When Nb3Al (Pm-3n) is measured, the Debye temperature is 283 K (calorimetric, low-temperature specific heat). With HSEsol, we obtain for A15 Nb3Al (Pm-3n) a Debye temperature θD of 227 K.

In the lab, InSb2Se4Br (C2/m) shows a = 20.772, b = 4.002, c = 11.939 Å (293 K, X-ray diffraction, on the paper's own axes). With PBEsol, we obtain for InSb2Se4Br (C2/m) a unit-cell parameter a of 20.740 angstrom, a cell length b of 3.999 angstrom, a c of 11.878 angstrom and a β of 119.02 deg.

Measurements on Co2FeSi (Fm-3m) find a = 5.636 Å. Calculations on Co2FeSi (Fm-3m) with rev-vdW-DF2 yield a unit-cell parameter a of 5.594 angstrom.

Measurements on BaMoO4 (I41/a) find a formation enthalpy of -373.8 kcal/mol, or -2.702 eV/atom (298 K). With rVV10, we obtain for tetragonal BaMoO4 a formation energy of -2.76 eV/atom.

Experiment gives LiCu3TiS4 (P-43m) a = 5.506 Å (single crystal, 293 K, single-crystal X-ray diffraction). Calculations on LiCu3TiS4 (P-43m) with PBE yield a unit-cell parameter a of 5.514 angstrom.

With BEEF-vdW, we obtain for zircon LuVO4 a formation energy of -3.01 eV/atom.

Calculations on LiEuPSe4 (Ama2) with HSEsol yield a cell volume per atom of 25.2 Å^3/atom.

When TlGaTe2 (I4/mcm) is measured, the Debye temperature is 155 K (TlSe type). Calculations on TlGaTe2 (I4/mcm) with r2SCAN yield a speed of sound for longitudinal waves of 2.53 km/s, a shear sound velocity of 1.44 km/s and a Debye temperature θD of 149 K.

Experimentally, Li2WO4 (R-3) has a = 14.376, c = 9.616 Å (powder X-ray diffraction). With SCAN, we obtain for Li2WO4-I a unit-cell parameter a of 14.299 angstrom and a c of 9.530 angstrom.

With HSE06, we obtain for Na6Si3OS8 (P21/c) a formation energy of -1.30 eV/atom.

Calculations on DyNiSb (F-43m) with MS2 yield a formation energy of -0.92 eV/atom.

Measurements on CrB2 (P6/mmm) find a Debye temperature of 726 K. Calculations on AlB2-type CrB2 (P6/mmm) with r²SCAN0 yield a Debye temperature θD of 1064 K.

Experiment gives Pt2Al3 (P-3m1) a = 4.207, c = 5.173 Å (Ni2Al3 type, powder XRD with LaB6 standard). With rVV10, we obtain for Pt2Al3 (P-3m1) a unit-cell parameter a of 4.264 angstrom and a c of 5.290 angstrom.

Measurements on Li2TiGeO5 (P4/nmm) find a = 6.611, c = 4.437 Å (X-ray powder diffraction). With RPBE, we obtain for natisite-type Li2TiGeO5 a unit-cell parameter a of 6.696 angstrom and a c of 4.661 angstrom.

As measured, Mg2Ge (Fm-3m) has a formation enthalpy of -114 kJ/mol. With PBE0, we obtain for antifluorite Mg2Ge a formation energy of -0.33 eV/atom.

Measurements on SrCu2O2 (I41/amd) find a band gap of 3.3 eV (tetragonal, direct). With mBJ, we obtain for SrCu2O2 (I41/amd) (structure from r2SCAN relaxation) a theoretical band gap of 2.22 eV.